CdZn3S4 [P-4m2]
functional: RPA@r2SCAN
remark: doubtful: it includes the strain energy of another functional's geometry
formation enthalpy: -1.02 eV/atom

La3Mn2N3P2 [I4/mmm]
functional: optB88-vdW
net magnetic moment μ: 0.33 Bohr magnetons per atom

RuCo3Ag [R3m], at 2 GPa
functional: PET-OMat-S (machine-learned potential)
volume per atom: 12.9 Å^3/atom

Ba3Mg3In2Ga [P-62m]
functional: DFT-HSE06
computed Eg: 0.00 eV

SrP [C2/m]
functional: DFT-HSE06
electronic density of states near the Fermi level (within about 0.2 eV): 0.329 states/eV per atom

BaSrAu3 [Amm2]
functional: PBEsol+D3(BJ)
electronic density of states near the Fermi level (within about 0.2 eV): 0.447 states/eV per atom

CuGa2PS2 [I-4m2], +1.5% uniaxial strain along [001]
functional: sX-LDA
computed minimum direct band gap: 1.548 eV

Mn4N (tetramanganese nitride) [Pm-3m]
functional: MS-PBEl
remark: doubtful
formation enthalpy: -0.01 eV/atom
lab value: formation enthalpy = -30.5 kcal/mol (ε, 298 K)

Pt2Cu [Fd-3m]
functional: DFT-PBEsol
electronic density of states near the Fermi level (within about 0.2 eV): 0.448 states/eV per atom

TiFeGe [P63/mmc]
functional: DFT-r2SCAN
remark: doubtful: it includes the strain energy of another functional's geometry
formation enthalpy: -0.25 eV/atom

Mg2ZnGeO4 [C2/m]
functional: RPA@r2SCAN
formation enthalpy: -1.98 eV/atom

Hf2GeSiO8 [P-4m2], +1.5% biaxial strain in the (001) plane
functional: DFT-PBEsol
direction-averaged hole mass mh (harmonic mean): 2.884 mₑ
total energy per atom referenced to zero strain: 4.480 meV atom⁻¹
mean in-plane stress (negative in compression): 4.258 GPa

Ta2SnS4Se2 [P3m1], +2.4% biaxial strain in the (0001) plane
functional: r2SCAN+D3(BJ)
strain component in the direction normal to (0001): -0.584 %

rock-salt NbC [Fm-3m], -0.8% biaxial strain in the (110) plane
functional: DFT-r2SCAN
volume per atom: 11.1 Å^3/atom
lab value: unstrained NbC (Fm-3m): volume = 11.16 Å³/atom (diffraction)

MoRu5 [Cmmm], +2% biaxial strain in the (001) plane, other dimensions held
functional: DFT-r2SCAN
electronic density of states near the Fermi level (within about 0.2 eV): 1.113 states/eV per atom
total energy per atom referenced to zero strain: 22.75 meV atom⁻¹
mean in-plane stress (negative in compression): 12.80 GPa

ZnCdTaN3 [Cm]
functional: LAK
computed minimum direct band gap: 2.473 eV

C8H12S4 [P-1]
functional: rVV10
volume per atom: 10.9 Å^3/atom

Hf4O4TeS3 [I4mm]
functional: r2SCAN+D3(BJ)
density ρ: 8.415 g cm⁻³
mean NN distance: 2.351 Å
a-axis lattice constant: 4.883 Å
length of lattice vector c: 16.58 Å
⟨d⟩ from the Hf site to its 4 NNs: 2.130 Å

NaLaZr2O6 [P4/mmm]
functional: MACE-MPA-0 (machine-learned potential)
lowest q = 0 optical phonon frequency ν_opt (minus sign if imaginary): -97.17 cm-1

Mn2Co3Si [P63/mmc], on the lattice of Ti2Co3Si
functional: optB86b-vdW
computed Eg: 0.00 eV

ZrNi2As2 [I4/mmm]
functional: DFT (LDA)
electronic density of states near the Fermi level (within about 0.2 eV): 0.501 states/eV per atom

LiC2O2 [C2/m]
functional: DFT-r2SCAN
formation enthalpy: -1.18 eV/atom

TaNb2N3 [R32]
functional: DFT-HSE06
elastic stiffness coefficient c44: 252.6 GPa
Hill-averaged Poisson ratio: 0.209
longitudinal sound speed in the polycrystalline material: 8.145 km s⁻¹
transverse elastic wave velocity in the polycrystal: 4.938 km s⁻¹
θD^el: 738.1 K

VPO5 (oxovanadium(V) phosphate) [P4/nmm], started as P4/n
functional: DFT-PBEsol
elastic stiffness coefficient c33: 17.32 GPa
elastic stiffness coefficient c44: 14.07 GPa
ΔE relative to P4/nmm: 0.00 meV atom⁻¹
Hill-averaged Poisson ratio: 0.234
longitudinal sound speed in the polycrystalline material: 5.455 km s⁻¹
transverse elastic wave velocity in the polycrystal: 3.213 km s⁻¹